Formula  Space group  measured  Method  ΔEf [eV per atom]
LiCa₂IO₆  R3̄  -  DFT-PBE  -1.79
BaMgPb  P4/nmm  -  DFT-PBE  -0.50
NiFeO₂(OH)  R3m  -  r²SCAN+rVV10  -1.36
LiCo(SO₄)₂  C2/m  -  PBE+U  -1.68
Rb₂Fe₅O₉  P3̄m1  -  DFT-r2SCAN  -1.68
HfV2H4  I41/a  -  DFT-r2SCAN  -0.35
TlCu3S2  P-3m1  TlCu3S2 (C2/m): formation enthalpy -159 kJ/mol (298 K, EMF)  DFT-HSE06  -0.35
CaNi₃Pt₂  P6/mmm  -  DFT-r2SCAN  -0.35